Computed values

With HSE06, we obtain for magnesium lead selenide (MgPb₂Se₃) [P3̄m1, no. 164] a calculated energy band gap of 0.9 eV.
With HSE06, we obtain for cesium calcium indium chloride (CsCa₂InCl₆) [R3, no. 146] a calculated smallest direct gap of 5.002 eV.
With HISS, we obtain for ordered MgS₀.₈Te₀.₂ [I4̄m2, no. 119] ((001)-plane biaxial strain: +2.25%) a cell volume per atom of 25 A^3/atom.
Calculations on D019 WCo3 [P63/mmc] (-3% uniaxial strain along [0001]) with r2SCAN yield a mean transverse normal strain of 0.588 %.
With B1WC, we obtain for mercury gallium bromide (HgGaBr₄) [P1̄, no. 2] (under 1.5 GPa) a calculated smallest direct gap of 3.489 eV.
Calculations on ordered Mg₀.₅Zn₀.₅O [Pmmn, no. 59] ((100)-plane biaxial strain: +1%) with r2SCAN yield a longest Mg bond length in the first coordination shell of 2.137 angstrom and a perpendicular strain ε_⊥ along the (100) normal of -0.625 %.
Calculations on Mg₂GeO₄ [I4̄2m, no. 121] with OFR2 (remark: doubtful) yield a harmonic mean of the directional hole effective masses of 4.642 m_e.
With PBEsol+D3(BJ), we obtain for Cd2HgZnSe2S2 [Pmm2] a harmonic mean of the directional hole effective masses of 0.183 m_e and a mixing energy relative to Cd₂HgZnSe₄ and Cd₂HgZnS₄ in the Pmm2 structure of 7.673 meV per atom.
With PBEsol, we obtain for intermetallic MoPd₂Au₂ [P3̄m1, no. 164] a calculated energy band gap of 0.0 eV.
Calculations on KScIn2Br6 [R3] with PBEsol yield a static relative permittivity of 12.
Calculations on calcium aluminum oxide (Ca₃Al₂O₆) [I4/mmm, no. 139] (under 6 GPa) with BLYP yield a cell volume per atom of 12 A^3/atom. Experiment gives Ca3Al2O6 (Pm-3m) at ambient pressure a volume of 13.43 Å³/atom (diffraction).
Calculations on potassium tin hydride (KSnH) [Ama2, no. 40] with revTPSS (remark: doubtful: it includes the strain energy of another functional's geometry) yield a formation energy per atom of -0.2 eV/atom.
Calculations on V3B4 [Immm] (+2% uniaxial strain along [100]) with PBEsol yield a lowest ω_opt(Γ) (< 0 if imaginary) of 250.2 cm-1.
With N12, we obtain for lead tin telluride (Pb₅SnTe₆) [C2/m, no. 12] ((100)-plane biaxial strain: +1.5%) a cell volume per atom of 34 A^3/atom.
Calculations on Be₄S₃O [Cm, no. 8] with LDA yield a harmonic mean of the directional hole effective masses of 0.571 m_e.
Calculations on CoCaS₂O₈ [C2/m, no. 12] with r²SCAN+rVV10 yield a magnetic moment of 0.2 Bohr magnetons per atom.